Computed values

Q: What does DFT (PBEsol) give for Ag2GaAsSe4 (I-4)?
A: The directional harmonic mean hole mass ⟨1/m$_h$*⟩⁻¹ is 0.599 mₑ and the median optical transition energy is 2.644 eV.

Q: What does HSE06 hybrid DFT give for PbCd$_3$S$_3$Se (R3m, No. 160)?
A: The a-axis lattice constant is 4.252 Å, the unit-cell edge length c is 43.95 Å, the mass density is 5.208 g/cc, the nearest-neighbor distance averaged over all atoms is 2.606 Å, the smallest first-neighbour distance of cadmium is 2.563 Å and the distance from Cd to its farthest first-shell neighbor is 2.640 Å.

Task: estimate the SevenNet-0 (machine-learned potential) result for Cd$_2$ScBiO$_6$ (R3, No. 146).
Answer: C$_{44}$ 55.15 GPa, Poisson's ratio ν$_H$ in the Hill approximation 0.325, v$_L$ (polycrystal) 5.345 km/s, shear sound speed (polycrystalline) 2.722 km/s and Θ$_D$ (elastic) 381.4 K

Task: estimate the r2SCAN meta-GGA result for YSc$_2$In$_2$N$_5$ (R3m, No. 160) ([0001] axis strained uniaxially by +0.75%).
Answer: V/N 12.6 Å³ per atom

Q: What does DFT (PBEsol) give for AlAsO4 (C2221) (-3% biaxial strain in the (001) plane, other dimensions held)?
A: The directional harmonic mean hole mass ⟨1/m$_h$*⟩⁻¹ is 2.565 mₑ, the energy difference ΔE with respect to the unstrained lattice is 4.423 meV/atom and the average in-plane stress (tensile positive) is -1.225 GPa.

Q: What does LDA (VWN) give for CuO2 (Cmcm)?
A: The DOS within ~0.2 eV of E$_F$ is 0.963 states/eV per atom.

Q: What does MS2 give for LuSF (P4/nmm, No. 129)?
A: The calculated lowest direct bandgap is 1.712 eV.

Q: What does DD-RSH-CAM give for C$_{10}$H$_6$N$_2$O$_4$ (P$\bar{1}$, No. 2) (under 4.5 GPa)?
A: The calculated bandgap is 3.43 eV.

Task: estimate the HSEsol result for Y$_2$ZrN$_3$ (P$\bar{3}$m1, No. 164).
Answer: DOS within ~0.2 eV of E$_F$ 0.155 states/eV per atom

Q: What does PET-OMAD-S+D3(BJ) (machine-learned potential) give for BiSeBr (P6$_3$mc, No. 186)?
A: The bulk modulus is 30 GPa.

Q: What does rMGGAC give for cubic CaSiO3 perovskite (Pm-3m) (-2.25% biaxial strain in the (001) plane) (remark: doubtful: the run may have ended in a false, metastable or unconverged electronic or spin state)?
A: The calculated bandgap is 5.61 eV.

Q: What does MACE-MPA-0 (machine-learned potential) give for Ti2Ni2In (P4/mbm)?
A: The C$_{44}$ is 51.99 GPa, the Poisson's ratio ν$_H$ in the Hill approximation is 0.327, the v$_L$ (polycrystal) is 5.028 km/s, the shear sound speed (polycrystalline) is 2.549 km/s and the Θ$_D$ (elastic) is 343.9 K.

Task: estimate the r2SCAN meta-GGA result for K$_4$WO$_5$ (I4, No. 79) (+1% equibiaxial strain in (110)).
Answer: effective mass of electrons 0.76 mₑ

Q: What does MACE-MPA-0 (machine-learned potential) give for MgHgZn$_2$O$_4$ (I$\bar{4}$2m, No. 121) (remark: without LO-TO splitting)?
A: The top zone-centre optical mode is 493 cm-1.

Task: estimate the r2SCAN meta-GGA result for Ba$_2$Pd$_3$O$_5$ (Cmmm, No. 65).
Answer: V/N 16.0 Å³ per atom

Task: estimate the LAK result for tetragonal BiOBr (P4/nmm, No. 129) (-4.5% equibiaxial strain in (001)).
Answer: median optical transition energy 6.698 eV

Q: What does r2SCAN meta-GGA give for TaV$_2$Nb$_2$Si$_{10}$ (I4/mmm, No. 139) (under 5 GPa)?
A: The V/N is 13.4 Å³ per atom.

Q: What does MACE-MPA-0 (machine-learned potential) give for Sn$_2$Ge$_5$Se$_7$ (R$\bar{3}$m, No. 166) (+3% equibiaxial strain in (0001))?
A: The energy difference ΔE with respect to the unstrained lattice is 8.828 meV/atom and the average in-plane stress (tensile positive) is 1.946 GPa.

Task: estimate the r2SCAN meta-GGA result for BaTiAs2 (Cmcm).
Answer: formation enthalpy -1.15 eV/atom

Task: estimate the r²SCAN+D3(BJ) result for C$_{12}$H$_6$Se$_6$ (C2/c, No. 15) (under 8 GPa) (remark: without LO-TO splitting).
Answer: top zone-centre optical mode 3272 cm-1

Task: estimate the HSE12s result for a sheet of Mo2S2SeTe (+1.6% biaxial strain in its plane).
Answer: freestanding-film absorptance A(589 nm) 5.884 % and freestanding-film absorptance A(193 nm) 14.40 %

Q: What does HSE06 hybrid DFT give for VCo$_4$Si$_5$ (P3m1, No. 156)?
A: The formation enthalpy is -0.15 eV/atom.

Q: What does r2SCAN meta-GGA give for Zn$_4$NiCuGa$_2$ (P4/mmm, No. 123)?
A: The V/N is 13.9 Å³ per atom.

In experiments on C6F15P (R-3) at ambient pressure, a = 13.459, c = 10.811 Å (100 K, diffraction).
Task: estimate the HSE06+D3 result for C6F15P (R-3) (at 3 GPa).
Answer: a-axis lattice constant 12.91 Å, unit-cell edge length c 10.03 Å, mass density 2.668 g/cc, nearest-neighbor distance averaged over all atoms 1.362 Å, smallest first-neighbour distance of carbon 1.326 Å and distance from C to its farthest first-shell neighbor 1.353 Å